Q: What does r2SCAN+rVV10 give for cubic Co7In (#225)?
A: The average DOS within approximately ±0.2 eV of the Fermi level is 0.826 states/eV per atom, the DOS spin polarization near E_F is -64.87 % and the highest spin moment of any atom is 1.936 μ_B.

Task: estimate the GGA-PBEsol result for CdNiC2O6 (R-3) (+2% biaxial strain in the (0001) plane, other dimensions held).
Answer: net magnetic moment μ 0.20 Bohr magnetons per atom

Task: estimate the r²SCAN result for Zn2SeTe (P4/mmm).
Answer: density ρ 6.599 g/cc, mean nearest-neighbour (NN) spacing 2.764 Å, lattice parameter a 3.909 Å, unit cell dimension c 5.556 Å and mean bond length between the Zn site and its 6 nearest neighbours 2.769 Å

Task: estimate the PET-OMat-S (machine-learned potential) result for orthorhombic TaWCN (#25).
Answer: wavenumber of the lowest-lying optical phonon at the Brillouin zone centre (negative if imaginary) 171.3 1/cm

Q: What does MACE-MPA-0 (machine-learned potential) give for tetragonal Ca5Au2O8 (#139)?
A: The ΔE_f is -2.16 eV per atom.

Task: estimate the r²SCAN result for cubic In4Sn4Bi3Sb (#215) (remark: doubtful).
Answer: average DOS within approximately ±0.4 eV of the Fermi level 0.452 states/eV per atom

Task: estimate the LDA+SOC result for A15 Nb3Si (#223).
Answer: calculated band gap E_g 0.00 eV
In the lab, it shows a band gap of 0 eV (a metal, no gap).

Task: estimate the r²SCAN result for monoclinic TiAl (#11).
Answer: mean bond length between the Ti site and its 12 nearest neighbours 2.830 Å

Q: What does LDA give for triclinic MnScAlS2Se2 (#1)?
A: The mean atomic volume is 23.4 Å³ per atom.

Task: estimate the r²SCAN result for monoclinic Sc2Se3 (#11) (remark: doubtful).
Answer: average electron effective mass 0.81 m_0

Task: estimate the GGA-PBEsol result for tetragonal Ti3Pt2Si (#123).
Answer: average DOS within approximately ±0.2 eV of the Fermi level 0.883 states/eV per atom, G_VRH 84.47 GPa, Young's modulus (Voigt–Reuss–Hill average) 221.2 GPa, elastic constant C11 330.0 GPa, elastic constant C12 102.1 GPa and elastic constant C13 137.5 GPa

Q: What does r2SCAN+rVV10 give for triclinic Ge4S7O (#1)?
A: The ΔE_f is -0.56 eV per atom.

Task: estimate the PET-OMat-S (machine-learned potential) result for orthorhombic ZrGeSiN4 (#74).
Answer: ΔE_f -0.61 eV per atom

Task: estimate the PET-MAD-S 1.6 (machine-learned potential) result for orthorhombic InGaB2P4 (#38).
Answer: G_VRH 67.75 GPa, Young's modulus (Voigt–Reuss–Hill average) 167.9 GPa, Poisson's ratio ν_H in the Hill approximation 0.239, empirical-model Hv 10.23 GPa, polycrystalline longitudinal sound velocity 6.952 km/s and v_t (polycrystal) 4.070 km/s

Task: estimate the LDA result for orthorhombic IrAl7 (#65).
Answer: average DOS within approximately ±0.2 eV of the Fermi level 0.321 states/eV per atom

Q: What does HSE06 give for A15 V3Au (Pm-3n) (+1.6% biaxial strain in the (110) plane, other dimensions held)?
A: The calculated band gap E_g is 0.00 eV.
Experiment gives unstrained V3Au (A15, Pm-3n) a band gap of 0 eV (a metal, no gap).

Task: estimate the HSE06 result for Cd5SSeTe3 (R3m).
Answer: calculated band gap E_g 1.01 eV

Task: estimate the HSEsol result for trigonal NiPtPb2 (#164).
Answer: calculated band gap E_g 0.00 eV

Task: estimate the LDA result for tetragonal Pt8NiAu (#83) (remark: doubtful).
Answer: net magnetic moment μ 0.08 Bohr magnetons per atom

Q: What does GGA-PBEsol give for orthorhombic Ti5Pt3 (#65)?
A: The wavenumber of the lowest-lying optical phonon at the Brillouin zone centre (negative if imaginary) is 46.94 1/cm.

Task: estimate the HSE03 result for orthorhombic Ta2O5 (#59) (-3% biaxial strain in the (001) plane).
Answer: calculated band gap E_g 4.14 eV
Experiment gives unstrained Ta2O5 (orthorhombic) a band gap of 4.1 eV.

Q: What does GGA-PBEsol give for rhombohedral Sr2AuN (#160) (remark: doubtful)?
A: The harmonic average of the effective mass of holes over crystal directions is 2.408 m_0.

Q: What does HSE06 give for WC-type ZrSe?
A: The mean atomic volume is 19.7 Å³ per atom.

Task: estimate the PET-OMat-S (machine-learned potential) result for AlNiP (P4/nmm).
Answer: wavenumber of the lowest-lying optical phonon at the Brillouin zone centre (negative if imaginary) 92.23 1/cm

Q: What does TPSS give for cubic ScIrCoAl (#216)?
A: The average DOS within approximately ±0.2 eV of the Fermi level is 0.174 states/eV per atom and the mean carrier speed at the Fermi energy is 3.320 10⁵ m/s.

Task: estimate the r²SCAN result for tetragonal SnSi5 (#119) (at 1.5 GPa) (remark: without LO-TO splitting).
Answer: highest Γ-point phonon frequency 493 1/cm

Q: What does PET-OMat-S (machine-learned potential) give for GeSb2Se2Te2 (R-3m)?
A: The wavenumber of the lowest-lying optical phonon at the Brillouin zone centre (negative if imaginary) is 30.22 1/cm.

Task: estimate the optPBE-vdW result for orthorhombic NbMo2VSi4 (#25) (remark: doubtful: it includes the strain energy of another functional's geometry).
Answer: ΔE_f -0.18 eV per atom

Task: estimate the BEEF-vdW result for monoclinic Sn2Si3Ge3 (#6).
Answer: mean atomic volume 25.5 Å³ per atom

Task: estimate the LDA result for CoZn (Pm-3m).
Answer: average DOS within approximately ±0.2 eV of the Fermi level 1.472 states/eV per atom, mean carrier speed at the Fermi energy 2.157 10⁵ m/s, DOS spin polarization near E_F -69.02 %, G_VRH 74.72 GPa, Young's modulus (Voigt–Reuss–Hill average) 199.2 GPa and elastic constant C11 231.1 GPa

Q: What does PET-OMat-S (machine-learned potential) give for InAl2P2Sb (I-4m2)?
A: The wavenumber of the lowest-lying optical phonon at the Brillouin zone centre (negative if imaginary) is 67.95 1/cm.

Task: estimate the HSE06 result for Fr2GeCl4 (I4/mmm).
Answer: calculated lowest direct bandgap 2.404 eV